Compound & Symmetry & Case & Theory & Remark & Result & experiment \\
\hline
zinc blende ZnO with Mg on 4.17% of the cation sites & - & stress-free, one quasi-random Zn46Mg2O48 cell & r2SCAN meta-GGA & not checked against measurements & a-axis lattice constant 4.553 Å & - \\
B19 IrMo & Pmma & - & RPBE & - & cell parameter a 4.4719 Å; b-axis lattice constant 2.7861 Å; cell length c 4.8646 Å & a = 4.429, b = 2.752, c = 4.804 Å (polycrystal, X-ray powder diffraction, on the paper's own axes) \\
(Be, Hf)-codoped AlN in the rocksalt structure (4.17% and 4.17% of cation sites, respectively) & - & zero external stress, random alloy modelled by one Al$_{44}$Be$_2$Hf$_2$N$_{48}$ SQS & r2SCAN+rVV10 & not checked against measurements & a-axis lattice constant 4.064 Å & - \\
B2 CuPd & - & - & DFT (PBEsol) & - & cell parameter a 2.962 Å & a = 2.988 Å (CsCl type) \\
SrHfO$_3$ (perovskite, 8 f.u. cell, 1 Nb in place of Hf, 1 N in place of O) & - & most stable configuration found, fully relaxed, P1 symmetry, pseudocubic a ≤ b ≤ c & DFT-LDA & not checked against measurements & a-axis lattice constant 4.017 Å; b lattice parameter 4.026 Å; unit-cell dimension c 4.053 Å; volume per formula unit 65.53 Å^3; average M–X–M angle between connected octahedra 156.3 deg; maximum deviation of the cell angles from 90° 0.3 deg & - \\
rock salt Al0.83Sc0.17N with compensating vacancies on 2.08% of the cation sites and compensating vacancies on 2.08% of the N sites & - & zero external stress, random alloy modelled by one Al$_{39}$Sc$_8$N$_{47}$ SQS & DFT-LDA & - & a-axis lattice constant 4.105 Å & - \\
anatase TiO2 with 1 Sc for Ti and 1 Ta for Ti in 8 formula units & - & lowest arrangement found, stress-free, space group P-42m, the ideal anatase cell's axes a ≤ b & r2SCAN+rVV10 & not checked against measurements & a-axis lattice constant 3.811 Å; b lattice parameter 3.811 Å; unit-cell dimension c 9.705 Å; volume per formula unit 35.24 Å^3 & - \\
Pd$_2$YGe & Pnma & cell edges a, b, c in order of decreasing length & r2SCAN meta-GGA & - & cell parameter a 7.400 Å; b-axis lattice constant 7.065 Å; cell length c 5.574 Å & - \\
TaIrTe4 & Pmn21 & axes a < b < c & r2SCAN meta-GGA & without dispersion, so weakly bound layers or chains may lie too far apart & cell parameter a 3.825 Å; b-axis lattice constant 12.603 Å; cell length c 14.023 Å & a = 3.77, b = 12.421, c = 13.184 Å (single crystal, 113 K, single-crystal X-ray diffraction, on the paper's own axes) \\
anatase-type TiO$_2$ containing 2 oxygen vacancies and 2 Ti-site Mg for every 8 formula units & - & lowest-energy configuration found, zero stress, space group P21, axes of the ideal anatase cell with a ≤ b & r2SCAN+rVV10 & not checked against measurements; the anatase cell is probably only metastable; the anatase cell is partly reconstructed & a-axis lattice constant 3.439 Å; b lattice parameter 3.818 Å; unit-cell dimension c 10.171 Å; volume per formula unit 33.37 Å^3; maximum deviation of the cell angles from 90° 2.1 deg & - \\
planar-constrained hexagonal h-GaN doped with Ti on 18.8% of cation sites and charge-balanced by 6.25% cation vacancies & - & zero external stress, random alloy modelled by one Ga$_{36}$Ti$_9$N$_{48}$ SQS & DFT (PBEsol) & not checked against measurements & a-axis lattice constant 3.343 Å; cell length c 4.554 Å & - \\
zinc blende Al0.67Sc0.33N with Ga on 33.3% of the cation sites & - & stress-free, one quasi-random Sc16Al16Ga16N48 cell & DFT (PBEsol) & - & a-axis lattice constant 4.573 Å & - \\
Al$_{0.75}$Sc$_{0.25}$N:Y (8.33 cat%), layered hexagonal structure with the layers fixed flat & - & epitaxially strained to the (0001) plane of the wurtzite phase at -2% biaxial strain, single Al$_{32}$Sc$_{12}$Y$_4$N$_{48}$ SQS & r2SCAN meta-GGA & not checked against measurements & a-axis lattice constant 3.221 Å; cell length c 4.729 Å & - \\
ZrO$_2$ (polar orthorhombic, No. 29) doped with Mg and Ta on 3.12% and 6.25% of the cation sites respectively & - & zero external stress, random alloy modelled by one Zr$_{29}$Ta$_2$MgO$_{64}$ SQS & r2SCAN+rVV10 & not checked against measurements & a-axis lattice constant 5.260 Å; unit-cell parameter b 5.043 Å; cell length c 5.071 Å & - \\
A7 P & R-3m & - & DFT (PBEsol) & without dispersion, so weakly bound layers or chains may lie too far apart & hexagonal lattice constant a 3.442 Å; c$_{hex}$ 8.801 Å & - \\
polar orthorhombic (Pca21) Hf$_{0.5}$Zr$_{0.5}$O$_2$ with Ga on 18.8% of the cation sites and compensating vacancies on 4.69% of the O sites & - & zero external stress, random alloy modelled by one Hf$_{13}$Zr$_{13}$Ga$_6$O$_{61}$ SQS & HSE06 hybrid DFT & not checked against measurements & a-axis lattice constant 5.234 Å; unit-cell parameter b 5.016 Å; cell length c 5.071 Å & - \\